Calculated properties

Q: What does r²SCAN give for silver chromium disulfide (space group R3m) (ε_[0001] = +1%, uniaxial)?
A: The mean atomic volume is 18.3 Å³/atom.
Experiment gives unstrained AgCrS2 (R3m) a volume of 17.93 Å³/atom (4 K, diffraction).

Q: What does LDA give for As1 In3 N1 P1 (space group P3m1)?
A: The mean atomic volume is 22.3 Å³/atom.

Task: estimate the PBE result for L10 iron palladium (space group P4/mmm) (spin polarisation off).
Answer: mean atomic volume 12.9 Å³/atom

Task: estimate the SevenNet-l3i5 (machine-learned potential) result for ZrGeSiS6 (space group P2).
Answer: mean atomic volume 33.9 Å³/atom

Task: estimate the PBE+D3 result for Al1 Ga1 In2 Se6 (space group R3).
Answer: mean atomic volume 23.7 Å³/atom

Q: What does PBEsol give for Ba1 Ca1 Nb2 O6 (space group P4/mmm) (under biaxial strain of -4.5% in the (001) plane)?
A: The mean atomic volume is 12.2 Å³/atom.

Q: What does PBEsol give for Lu1 Ta1 Y1 Zr1 (space group Pmm2) (under 8 GPa)?
A: The mean atomic volume is 21.6 Å³/atom.

Task: estimate the r²SCAN+D3(BJ) result for Al1 B5 N5 P1 (space group P3m1).
Answer: mean atomic volume 9.2 Å³/atom

Q: What does r²SCAN give for Pb1 S3 V1 (space group Pm-3m)?
A: The mean atomic volume is 20.2 Å³/atom.

Q: What does Stillinger-Weber (force field) give for wurtzite CdTe (space group P63mc)?
A: The mean atomic volume is 34.0 Å³/atom.
When CdTe (F-43m) is measured, the volume is 34.01 Å³/atom (diffraction).

Task: estimate the PET-OMat-S (machine-learned potential) result for Al2 Nb1 O8 Ta1 (space group Cm).
Answer: mean atomic volume 12.2 Å³/atom

Task: estimate the rev-vdW-DF2 result for Ge2 S1 Se1 (space group Pmn21) (under biaxial strain of +1.5% in the (010) plane).
Answer: mean atomic volume 22.8 Å³/atom